First-principles data

According to PET-OMAD-S (machine-learned potential), Sn7Ge (P-43m) has a volume per atom of 33.2 Å^3/atom.
At the DFT-PBEsol level, rock-salt ScN (Fm-3m) (at 5 GPa) shows a volume per atom of 10.9 Å^3/atom. When ScN (Fm-3m) at ambient pressure is measured, the volume is 10.94 Å³/atom (diffraction).